DFT results

According to HSEsol, alpha-Mg2O7P2 has a calculated energy band gap of 7.16 eV.
At the HSE06 level, orthorhombic Ag2RaS4Si (I222) shows a calculated energy band gap of 2.06 eV.
At the MACE-MPA-0 (machine-learned potential) level, La2Mn4RhB4 (Fmmm) (remark: doubtful: it relaxed to a cell whose proportions differ from the given one's by over 8%) shows a mean atomic volume of 13.4 Å³ per atom.
At the PBE0 level, tetragonal GaInLi2S4 (I-42m) shows an E_onset (α = 10 μm⁻¹) of 4.859 eV, a reflectance at 589 nm of 13.34 %, a n(589 nm) of 2.151, an Im(ñ) at 589 nm of 0.000, a n(193 nm) of 2.778 and an Im(ñ) at 193 nm of 1.100.
According to LDA, Co2Pt (Cmcm) (-3.6% uniaxial strain along [100], other dimensions held) has a magnetization M of 1.24 μB per atom.
According to PBEsol, InAuAs2 (C2/m) (-1.6% biaxial strain in the (001) plane) has a density of states N(E) averaged over approximately EF ± 0.2 eV of 0.236 states/eV per atom, a Fermi-surface average of vF of 9.426 10⁵ m/s, a ΔE vs. the undeformed cell of 4.371 meV atom⁻¹ and an average in-plane stress (σxx + σyy)/2 (tensile > 0) of -1.910 GPa.
At the r2SCAN level, orthorhombic HfNb3O8 (Pmmm) shows a density of states N(E) averaged over approximately EF ± 0.4 eV of 0.421 states/eV per atom.
At the HSE06 level, monoclinic Pb5Se4Te4Zn3 (Cm) shows an E_onset (α = 10 μm⁻¹) of 2.196 eV, a reflectance at 589 nm of 34.30 %, a n(589 nm) of 3.802, an Im(ñ) at 589 nm of 0.300, a n(193 nm) of 1.317 and an Im(ñ) at 193 nm of 1.819.
According to rVV10, monoclinic C8H6S2 (P2_1/c) (-0.75% [001] uniaxial strain) has a calculated energy band gap of 2.40 eV.
When unstrained VSe (P63/mmc) is measured, the volume is 16.59 Å³/atom (diffraction). According to PBEsol, VSe (P63/mmc) (-1.2% biaxial strain in the (10-10) plane) (remark: not the ground state) has a mean atomic volume of 16.5 Å³ per atom.
At the LDA level, SnMoS2Se2 (P-3m1) (remark: doubtful: it includes the strain energy of another functional's geometry) shows a heat of formation of -0.43 eV atom⁻¹.
According to LDA, orthorhombic CClN (Pmmn) (3 GPa) has an average electron effective mass of 0.74 m_0.
At the r2SCAN level, tetragonal Ag2BaCuF8 (I-4) (15 GPa) shows a lattice parameter a of 5.754 Å, a lattice parameter c of 8.647 Å, a density of 6.597 g/cc, a mean NN distance of 1.993 Å and a volumetric strain of -13.94 %.
According to r2SCAN, trigonal Al5As3InSb3 (P3m1) has a heat of formation of -0.37 eV atom⁻¹.
According to r²SCAN+D4, C11H13ClN2O (P-1) (+1% uniaxial strain along [100]) has a calculated energy band gap of 3.34 eV.
According to PET-OMAD-S (machine-learned potential), tetragonal IrTi2 (I4/mcm) has a bulk elastic modulus of 142 GPa.